Task: estimate the DFT (r2SCAN) result for AgPtAu₆ (I4/mmm).
Answer: volume 17 Å³/atom

Task: estimate the DFT (r2SCAN) result for hcp Ru (P63/mmc) (-1.5% uniaxial strain along [11-20]).
Answer: mean transverse strain 0.347 %

Task: estimate the SOGGA11 result for ordered InP₀.₄As₀.₆ (I4̄m2) (+1.6% (110) biaxial strain, out-of-plane dimension fixed).
Answer: energy relative to the unstrained cell 4.773 meV/atom and mean in-plane stress, positive in tension 1.818 GPa

Task: estimate the BEEF-vdW result for MnFeIr₂Co₂In₂ (P4̄m2).
Answer: volume 15 Å³/atom

Q: What does DFT-PBEsol give for SrPtSi₃ (I4mm)?
A: The elastic constant C33 is 191.4 GPa, the elastic constant C44 is 67.17 GPa, the Poisson's ratio (Hill average) is 0.273, the longitudinal speed of sound in a polycrystal is 5.274 km/s, the transverse speed of sound in a polycrystal is 2.946 km/s and the elastic Debye temperature is 370.6 K.
Measurements on it find a Debye temperature of 343 K (polycrystal, calorimetric, low-temperature heat capacity).

Task: estimate the HSE12s result for AlO (Imm2).
Answer: computed smallest direct gap 3.275 eV and hole mass (harmonic mean over directions) 1.291 m_e

Q: What does PBEsol+SOC give for inverse Heusler Fe₂CoGe (uniaxially strained by +2% along [001])?
A: The magnetic moment is 1.2 μB/atom.
Experiment gives unstrained Fe2CoGe (F-43m) a saturation moment per atom of 1.35 μB (polycrystal, 5 K, SQUID magnetometry at 5 T).

Q: What does DFT (r2SCAN) give for VRu2Ga (Pm-3m)?
A: The volume is 13 Å³/atom.

Task: estimate the HSE06+D3 result for SbSe₂ (C2/m) (biaxial ε_∥ = +1%, (001) plane).
Answer: volume 28 Å³/atom

Task: estimate the hybrid DFT (HSE06) result for In₄BNP₄ (R3m) (-3.6% strain along the [0001] axis, no transverse cell relaxation).
Answer: computed smallest direct gap 0.409 eV

Task: estimate the r2SCAN+rVV10 result for HfTaS₂Se₂ (P3̄m1).
Answer: bulk modulus 40 GPa

Task: estimate the WC result for TaZnAl₂ (I4̄m2).
Answer: longitudinal speed of sound in a polycrystal 5.669 km/s, transverse speed of sound in a polycrystal 3.365 km/s and elastic Debye temperature 446.3 K

Task: estimate the MACE-MPA-0 (machine-learned potential) result for PtNi₆Cu (P4/mmm).
Answer: lowest optical phonon at the zone centre (negative if imaginary) 114.8 cm⁻¹

Q: What does DFT (r2SCAN) give for Ga₄BP₅ (I4̄m2)?
A: The elastic constant C13 is 64.95 GPa, the elastic constant C33 is 175.0 GPa, the elastic constant C44 is 76.96 GPa, the Poisson's ratio (Hill average) is 0.228, the Vickers hardness (empirical estimate) is 9.843 GPa and the longitudinal speed of sound in a polycrystal is 6.783 km/s.

Q: What does DFT-PBEsol give for Pd₃Si₄ (C2/m)?
A: The volume is 15 Å³/atom.

Task: estimate the HSE06+D3 result for alpha-oxygen (O) (+2% strain along the [010] axis, no transverse cell relaxation) (remark: doubtful: two programs disagree under rVV10).
Answer: computed band gap 4.4 eV

Q: What does DFT-PBEsol give for CsRbCu₄As₂ (Pmm2)?
A: The density of states within about 0.2 eV of the Fermi level is 0.144 states/eV per atom.

Q: What does EAM (force field) give for Mo₂Ni₇ (C2/m) (remark: doubtful: it relaxed to a cell whose proportions differ from the given one's by over 8%; without LO-TO splitting)?
A: The highest zone-center phonon is 418 cm-1.

Task: estimate the DFT (r2SCAN) result for La₃CuSnSe₇ (P6₃) (biaxial ε_∥ = -1%, (0001) plane).
Answer: strain normal to the (0001) plane 1.824 %

Q: What does r2SCAN+D3(BJ) give for CsRbLi2Br4 (Imm2) (+2.4% shear strain between [100] and [010])?
A: The electron effective mass is 0.39 m_e.

Task: estimate the PBEsol+DMFT result for Mo₂W₇ (P3̄m1).
Answer: computed band gap 0.0 eV

Task: estimate the SevenNet-l3i5 (machine-learned potential) result for Nb₂SiC (P6₃/mmc).
Answer: bulk modulus 176 GPa

Task: estimate the AM05 result for Ta4Fe2NiPtSn4 (I-4).
Answer: formation energy -0.3 eV/atom

Task: estimate the TPSSh result for CdZnTe2 (Pm).
Answer: computed smallest direct gap 1.648 eV